Computed values

At the DFT (PBEsol) level, wolframite-type MgMoO$_{4}$ (space group P2/c) (under an applied pressure of 6 GPa) shows a lowest optical phonon at the zone centre (negative if imaginary) of 124.0 cm⁻¹, a mean electronic relative permittivity of 4.947 and a long-wavelength refractive index (mean over directions) of 2.224. As measured, MgMoO4 (C2/m) at ambient pressure has a refractive index of 1.84 (powder, at 589 nm, greatest principal value, grain immersion in white light).
According to DFT (PBEsol), GaAl2N3 (space group P31m) has a lowest optical phonon at the zone centre (negative if imaginary) of 189.3 cm⁻¹, a mean lattice thermal conductivity at 300 K of 118.3 W/(m K), a lattice thermal conductivity across the c axis at 300 K of 123.7 W/(m K), a lattice thermal conductivity along the c axis at 300 K of 107.6 W/(m K) and a mean lattice thermal conductivity at 300 K with a single isotope of each element of 122.8 W/(m K).
At the DFT (PBEsol) level, Sn5 Sr1 (space group P6/mmm) shows a lowest optical phonon at the zone centre (negative if imaginary) of 38.83 cm⁻¹, a resistivity from phonons at 300 K (in the basal plane) of 24.88 μΩ cm, a resistivity from phonons at 300 K (along c) of 43.21 μΩ cm, an electron-phonon coupling constant λ of 1.037 and an electrons' mean free path at 300 K of 4.341 nm.
According to r²SCAN+rVV10, Mg1 O4 Sn3 (space group Amm2) (shear strain of +4.5% between the [010] and [100] directions) has a lowest optical phonon at the zone centre (negative if imaginary) of 84.04 cm⁻¹.